Simulation summary

| compound | symmetry | system | theory | remark | result | experimental value |
|---|---|---|---|---|---|---|
| TiTaRu₂ | Fm3̄m | - | r2SCAN meta-GGA | - | mean carrier speed at the Fermi energy 3.553 10⁵ m/s | - |
| Pd₃Au | Pm3̄m | on the lattice of Cu3Au | DFT (PBEsol) | - | mean carrier speed at the Fermi energy 3.480 10⁵ m/s | - |
| ZrN | P6₃/mmc | -0.5% biaxial strain in the (11-20) plane | DFT-LDA | doubtful | mean carrier speed at the Fermi energy 4.908 10⁵ m/s | - |
| Ge₃C | R3m | - | DFT-LDA | doubtful | mean carrier speed at the Fermi energy 4.650 10⁵ m/s | - |
| Au | Im-3m | - | DFT (PBE) | - | mean carrier speed at the Fermi energy 14.04 10⁵ m/s; elastic stiffness constant C11 133.9 GPa; elastic stiffness constant C12 143.2 GPa; elastic stiffness constant C44 56.20 GPa | - |
| NiBN2 | P-6m2 | - | DFT (PBE) | doubtful | mean carrier speed at the Fermi energy 3.806 10⁵ m/s | - |
| ordered Zr₀.₅Hf₀.₅N | P6̄m2 | on the lattice of ZrTiN2 | PBE+SOC | doubtful | mean carrier speed at the Fermi energy 5.196 10⁵ m/s | - |
| Mg2PdZn | P4/mmm | -0.5% uniaxial strain along [001] | DFT-LDA | doubtful | mean carrier speed at the Fermi energy 9.867 10⁵ m/s | - |
| CoRuAl | F4̄3m | - | DFT (PBEsol) | doubtful | mean carrier speed at the Fermi energy 2.506 10⁵ m/s | - |
| TiOs | Pm3̄m | on the lattice of HfOs | r2SCAN meta-GGA | doubtful | mean carrier speed at the Fermi energy 5.112 10⁵ m/s | - |
| ScNbH₂ | Pmmm | +0.8% uniaxial strain along [100] | DFT (PBEsol) | doubtful | mean carrier speed at the Fermi energy 3.197 10⁵ m/s | - |
| Mo₂RhPt | Pmm2 | +1.6% biaxial strain in the (100) plane, other dimensions held | RPBE | doubtful | mean carrier speed at the Fermi energy 3.997 10⁵ m/s | - |
| 4H-Ag | P63/mmc | started as P63/mmc | AM05 | doubtful | mean carrier speed at the Fermi energy 13.53 10⁵ m/s | - |
| L11 NiCu | R-3m | at 3 GPa | DFT (PBEsol) | - | mean carrier speed at the Fermi energy 3.559 10⁵ m/s; max. atomic spin moment ms 0.089 μ_B | - |
| γ-TiH | P4₂/mmc | -2.4% biaxial strain in the (001) plane | r2SCAN meta-GGA | - | mean carrier speed at the Fermi energy 2.801 10⁵ m/s; direction-averaged in-plane stress σip (positive for tension) -5.299 GPa | - |
| B2 RhAl | Pm-3m | - | DFT (PBEsol) | doubtful | mean carrier speed at the Fermi energy 5.246 10⁵ m/s | - |
| SnVGe₂ | P4̄m2 | - | DFT (PBEsol) | doubtful | mean carrier speed at the Fermi energy 2.331 10⁵ m/s | - |
| Cu2SnBi | P-6m2 | - | DFT (PBEsol) | doubtful | mean carrier speed at the Fermi energy 8.494 10⁵ m/s | - |
| rock-salt AgF | Fm-3m | - | WC | - | mean carrier speed at the Fermi energy 2.153 10⁵ m/s | - |
| LiWO2 | R-3m | - | DFT (PBEsol) | doubtful | mean carrier speed at the Fermi energy 8.308 10⁵ m/s | - |
| Pt₂AuAg | P2/m | - | DFT-LDA | doubtful | mean carrier speed at the Fermi energy 6.453 10⁵ m/s | - |
| Heusler TiCo₂Sn | Fm3̄m | - | r2SCAN meta-GGA | - | mean carrier speed at the Fermi energy 4.448 10⁵ m/s; max. atomic spin moment ms 1.239 μ_B | ordered moment 1.03 μB (for Co, Moment per Co) |
| Se | Pmma | +2.4% biaxial strain in the (100) plane | DFT (PBEsol) | doubtful | mean carrier speed at the Fermi energy 11.66 10⁵ m/s | - |
| ErTlSeTe | R3m | - | DFT (PBE) | - | mean carrier speed at the Fermi energy 0.826 10⁵ m/s; max. atomic spin moment ms 2.611 μ_B | - |